Simulation summary

formula & space group & case & theory & remark & result & experimental value \\
\hline
TaSiC$_{2}$ & P6$_{3}$mc, no. 186 & - & DFT-PBE & - & energy of formation 0.07 eV per atom & - \\
In2TeSe & R3m & - & MACE-MPA-0+D3(BJ) (machine-learned potential) & - & bulk modulus 25 GPa & - \\
ordered Ge$_{0.5}$Si$_{0.5}$ZrO$_{4}$ & Cmm2, no. 35 & 60% unlike-species pairs, Cmm2 ordering & DFT-PBE & - & computed band gap 2.49 eV & - \\
gamma-Cu3Sn & Fm-3m & - & DFT-PBEsol & - & energy of formation 0.04 eV per atom & Cu3Sn (ε): formation enthalpy -33 kJ/mol (298 K) \\
ordered Sn$_{0.5}$Ge$_{0.5}$S & - & two-dimensional crystal & DFT-PBE & - & electron affinity 3.83 eV & - \\
CuGaPCl & I2$_{1}$2$_{1}$2$_{1}$, no. 24 & ε$_{biax}$ = -1.5% in the (001) plane, all other strains zero & PET-OMAD-S (machine-learned potential) & - & energy relative to the unstrained cell 3.712 meV/atom; mean in-plane stress, positive in tension -1.969 GPa & - \\
PtNiSi & F$\bar{4}$3m, no. 216 & - & PET-OMat-S (machine-learned potential) & - & volume 14.7 Å³ per atom & - \\
KCuH$_{3}$ & I4/mcm, no. 140 & uniaxial [110] strain of +2.4%, laterally clamped & DFT-PBEsol & doubtful: the cells may differ in a second way, such as a distortion that only some of them made, so their differences needn't come from the stated change & energy relative to the unstrained cell 0.070 meV/atom; uniaxial stress, positive in tension 0.652 GPa & - \\
orthorhombic Cu2GeSe3 & Imm2 & -0.5% biaxial strain in the (001) plane & DFT (r2SCAN) & - & longest distance from Se to its first shell of neighbours 2.502 Å & - \\
Y$_{4}$As$_{2}$O$_{3}$ & P$\bar{6}$m2, no. 187 & - & MACE-MPA-0+D3(BJ) (machine-learned potential) & - & volume 19.0 Å³ per atom & - \\
Cs$_{5}$RbBr$_{6}$ & P2/m, no. 10 & -1.6% [100] uniaxial strain & PW91 & - & computed band gap 4.37 eV & - \\
RuAl$_{3}$ & P$\bar{6}$m2, no. 187 & - & PET-OMat-S (machine-learned potential) & - & volume 15.4 Å³ per atom & - \\
epsilon-titanium(II) hydride & - & biaxial ε$_{∥}$ = +1.6%, (001) plane & PET-OMAD-S (machine-learned potential) & without LO-TO splitting & top optical phonon 1350 cm⁻¹ & - \\
ordered Cd$_{0.75}$Hg$_{0.25}$S & P3m1, no. 156 & - & PET-OMAD-S (machine-learned potential) & - & volume 24.9 Å³ per atom & - \\
spinel CdCr2Se4 & Fd-3m & - & WC & - & net moment 0.86 μB per atom & saturation moment per atom 0.8543 μB (magnetometry) \\
CdI2-type vanadous chloride & - & - & rVV10 & not the ground state & elastic constant C44 8.53 GPa; largest spin moment on one atom 2.457 μB & - \\